DFT results

When tetragonal titanium dioxide (TiO2) (I4_1/amd) (fixed HfO2 cell) is calculated with DFT-PBEsol, the lowest zone-center optical phonon frequency (negative if imaginary) is -279.8 cm⁻¹, the average high-frequency dielectric constant is 7.128, the directionally averaged long-wavelength refractive index is 2.670 and the birefringence (ne − no) is -0.028. As measured, unstrained TiO2 (P42/mnm) has an electronic permittivity of 6.34 (average over crystal directions). As measured, unstrained TiO2 (phase not stated) has a refractive index of 2.71. As measured, unstrained TiO2 (rutile, P42/mnm) has a size of the birefringence of 0.2869 (at 589 nm, 298 K).

When SmY (P63/mmc) is calculated with DFT-PBEsol (remark: not the ground state), the lowest zone-center optical phonon frequency (negative if imaginary) is 38.09 cm⁻¹.

When hexagonal tantalum nitride (TaN) (P6_3/mmc) is calculated with DFT-PBEsol, the lowest zone-center optical phonon frequency (negative if imaginary) is 122.5 cm⁻¹.

When YPbPS (P4/mmm) is calculated with SevenNet-0 (machine-learned potential), the lowest zone-center optical phonon frequency (negative if imaginary) is 39.71 cm⁻¹.

We ran SevenNet-l3i5 (machine-learned potential) on La2Au4ZnGe (R-3m) and found that its lowest zone-center optical phonon frequency (negative if imaginary) is -29.43 cm⁻¹.

When tetragonal CaHfO2S (P4/mmm) is calculated with SevenNet-l3i5 (machine-learned potential), the lowest zone-center optical phonon frequency (negative if imaginary) is -200.4 cm⁻¹.

When monoclinic ordered Sn0.5Si0.5O2 (P2) is calculated with rigid-ion Morse (force field), the lowest zone-center optical phonon frequency (negative if imaginary) is 23.73 cm⁻¹.

We ran PET-OMat-S (machine-learned potential) on a 2D slab of ordered InTe0.5Se0.5 (isotropic in-plane strain of +2.25%) and found that its lowest zone-center optical phonon frequency (negative if imaginary) is 33.77 cm⁻¹.

We ran DFT-PBEsol on cesium silver antimony chloride double perovskite (Fm-3m) (biaxially strained by +1% in the (110) plane) and found that its lowest zone-center optical phonon frequency (negative if imaginary) is 15.62 cm⁻¹, its average high-frequency dielectric constant is 4.797 and its directionally averaged long-wavelength refractive index is 2.190.

We ran PBE+D3(BJ) on trigonal ordered GaTe0.25Se0.25S0.5 (P3m1) and found that its lowest zone-center optical phonon frequency (negative if imaginary) is 23.45 cm⁻¹.

We ran DFT-r2SCAN on orthorhombic iron diboride (FeB2) (Pnma) (biaxially strained by -1% in the (010) plane) and found that its lowest zone-center optical phonon frequency (negative if imaginary) is 251.6 cm⁻¹.

When hexagonal B2NP (P-6m2) is calculated with MACE-MPA-0+D3(BJ) (machine-learned potential), the lowest zone-center optical phonon frequency (negative if imaginary) is -223.6 cm⁻¹.

When trigonal HfSSe (P3m1) (ε_biax = +3% in the (0001) plane, all other strains zero) is calculated with rev-vdW-DF2, the lowest zone-center optical phonon frequency (negative if imaginary) is 101.3 cm⁻¹.

When AgPd2AuGe2 (P3m1) is calculated with MACE-MPA-0 (machine-learned potential), the lowest zone-center optical phonon frequency (negative if imaginary) is 51.06 cm⁻¹.

We ran DFT (LDA) on cubic NiSc (Pm-3m) (biaxially strained by +3% in the (001) plane) and found that its lowest zone-center optical phonon frequency (negative if imaginary) is 183.4 cm⁻¹.

We ran PET-OMat-S (machine-learned potential) on hexagonal AgAl (P-6m2) and found that its lowest zone-center optical phonon frequency (negative if imaginary) is 137.4 cm⁻¹.